DFT results

F1 H1 O1 Sr1 (space group P4/nmm) by r2SCAN+rVV10 => volume 11.5 Å³ per atom
GdCo2In (space group Pmma) by DFT-r2SCAN => volume 18.4 Å³ per atom
NiSO4·H2O (space group C2/c) by r2SCAN+U+rVV10 => volume 9.4 Å³ per atom; vs lab value: volume 9.50 Å³/atom (diffraction)
Cr1 Si2 (space group Cccm), spin-paired calculation by DFT-r2SCAN => volume 11.6 Å³ per atom; vs lab value: Cr1 Si2 (P6422): volume 12.02 Å³/atom (diffraction)
rock salt HoSe (space group Fm-3m) by DFT-r2SCAN => volume 23.1 Å³ per atom; vs lab value: volume 22.91 Å³/atom (diffraction)
Na2 O4 Ra1 Si1 (space group I-42m) by DFT-PBEsol => volume 14.5 Å³ per atom
Li5 Sb1 Se4 (space group Immm) by r2SCANh => volume 21.2 Å³ per atom
Sc3 Sn1 (space group Pm-3m) by DFT-r2SCAN => volume 23.0 Å³ per atom